Simulation summary

When BaPb3Te4 in Cmmm is calculated with r2SCAN+rVV10, the energy of formation is -0.87 eV per atom.

We ran r2SCAN+U on Cr<sub>8</sub>F<sub>48</sub>GaTi<sub>7</sub> in I4/mmm and found that its calculated band gap is 0.00 eV.

We ran r2SCAN meta-GGA on the (110) surface of ScRh3B in Pm-3m and found that its surface energy is 2.27 J/m².

In experiments on Ba2NbO6Y (Fm-3m), the volume is 14.99 Å³/atom (diffraction). When cubic double perovskite Ba<sub>2</sub>NbO<sub>6</sub>Y is calculated with r2SCAN meta-GGA, the volume is 15.1 Å³ per atom.

When perovskite KZnF₃(110) in Pm3̄m is calculated with r2SCAN+rVV10, the surface energy is 0.79 J/m².

We ran r2SCAN meta-GGA on Al<sub>2</sub>MnSi in P4<sub>2</sub>nm and found that its bulk modulus is 118 GPa.

When Ga<sub>6</sub>LaPt<sub>4</sub> in P-6m2 is calculated with r2SCAN meta-GGA, the bulk modulus is 143 GPa.

We ran r2SCAN meta-GGA on Cr<sub>3</sub>InMg<sub>2</sub>S<sub>8</sub> in R-3m and found that its volume is 19.8 Å³ per atom.

We ran r2SCAN meta-GGA on the (102) As<sub>16</sub>Be<sub>8</sub>GaSn<sub>7</sub> surface in I-4 and found that its surface energy is 0.80 J/m².

In experiments on O6Sr2TeZn (C2/m), the band gap is 4.14 eV (powder, 298 K, diffuse reflectance). We ran HSE06 hybrid DFT on O<sub>6</sub>Sr<sub>2</sub>TeZn in C2/m and found that its calculated band gap is 3.51 eV.

Experiment gives Li2O5SiV (P4/nmm) an ordered moment of 0.63 μB (for V, 1.44 K, neutron powder diffraction). When natisite-type Li<sub>2</sub>O<sub>5</sub>SiV is calculated with r2SCAN+U, the largest atomic moment is 0.71 μB, the magnetisation is 0.00 T and the lead of parallel spins over the best other order is -1 meV per magnetic atom.

We ran r2SCAN meta-GGA on the (114) surface of Pd4GeSb in Pnma and found that its adsorption energy of H by r2SCAN is -0.45 eV, its adsorption energy of S by r2SCAN is -0.85 eV and its adsorption energy of H less that of S by r2SCAN is 0.39 eV.

When GaNbO<sub>3</sub> in C2/m is calculated with HSE06 hybrid DFT, the calculated band gap is 2.57 eV.

We ran a calculation of effective masses (r2SCAN on HSE06's structure, without spin-orbit coupling) on BaBe<sub>2</sub>O<sub>4</sub>Zn in P-62c and found that its distance from the electrons' edge to the other spin's is 0.00 eV, its electrons' distance to the next band at their edge is 0.35 eV, its holes' least distance to the next band, among the states near their edge is 0.00 eV, its hole mass in the lightest direction is 1.49 mₑ, its hole mass in the heaviest direction is 1.62 mₑ and its distance from the holes' edge to the other spin's is 0.00 eV.

When the (10-10) Al<sub>2</sub>Pt<sub>3</sub>Sr surface in P6/mmm is calculated with r2SCAN meta-GGA, the surface energy is 1.51 J/m².

We ran r2SCAN+rVV10 on AlN<sub>8</sub>Ti<sub>7</sub> in Fm-3m and found that its volume is 9.3 Å³ per atom.

When Au<sub>6</sub>Pd<sub>12</sub>Sn in R-3 is calculated with r2SCAN meta-GGA, the bulk modulus is 172 GPa.

When Ca<sub>4</sub>O<sub>5</sub>Zn in C2/m is calculated with r2SCAN meta-GGA, the volume is 12.9 Å³ per atom.

We ran r2SCAN+rVV10 on O<sub>9</sub>Sb<sub>2</sub>Si<sub>3</sub> in P6<sub>3</sub>/m and found that its energy of formation is -2.49 eV per atom.

When Ti8ON in P4/mmm is calculated with r2SCAN meta-GGA, the density is 4.81 g/cm³, the energy above competing phases is 108 meV/atom, the cohesive energy is 5.45 eV/atom and the states at Fermi level is 1.07 per eV per atom.

We ran HSE06 hybrid DFT on BaCl<sub>2</sub>F<sub>2</sub>Pb in P4mm and found that its calculated band gap is 5.08 eV.

When Hg2SeS in R3m is calculated with r2SCAN+rVV10, the elongation of the equilibrium shape is 1.04, the flatness of the equilibrium shape is 1, the share of the equilibrium shape on its main form of face is 49 %, the mean surface energy of the equilibrium shape is 0.329 J/m², the formation energy of a 5 nm particle is -0.135 eV per atom and the sphericity of the equilibrium shape is 0.92.

We ran r2SCAN meta-GGA on Si<sub>i</sub> in AsFeNTh in P4/nmm and found that its binding energy of one added Si atom is -2.68 eV, its volume that one added Si atom takes up is 20.4 Å³ and its change of the cell's net moment with one Si atom added is 0.00 μB.

We ran r2SCAN meta-GGA on NbIr2 in I41/amd and found that its calculated band gap is 0.00 eV.

We ran r2SCAN meta-GGA on Gd3AuO6 in P-1 (remark: the magnetic order is undecided) and found that its net moment is 0.70 μB per atom.

When the (100) La<sub>2</sub>NiSn<sub>4</sub> surface in Amm2 (spin polarisation off) is calculated with r2SCAN meta-GGA, the work function is 3.50 eV.

We ran RPBE on the (100) Cr<sub>4</sub>GaSe<sub>8</sub> surface in F-43m and found that its adsorption energy of C by RPBE is 4.30 eV.

When TmMg7 in Cmcm is calculated with r2SCAN meta-GGA, the bulk modulus is 42 GPa.

We ran DD-r2SCANH with spin-orbit coupling on AlBBaF<sub>2</sub>O<sub>3</sub> in P-62c and found that its excess of the least direct gap over the band gap by DD-r2SCANH is 0.07 eV.

When the (010) wurtzite-stannite CdCu<sub>2</sub>S<sub>4</sub>Si surface is calculated with the study of adsorption in HSE06 (starting from r2SCAN's structures), the adsorption energy of H by HSE06 is 1.54 eV.

When FeMn<sub>2</sub>Si in F-43m is calculated with DFT (PBEsol), the shear modulus is 161 GPa and the Young's modulus is 403 GPa.

When Al<sub>16</sub>NbO<sub>40</sub>Ti<sub>7</sub> in Fmm2 is calculated with r2SCANh (remark: the magnetic order is undecided), the net moment is 0.02 μB per atom.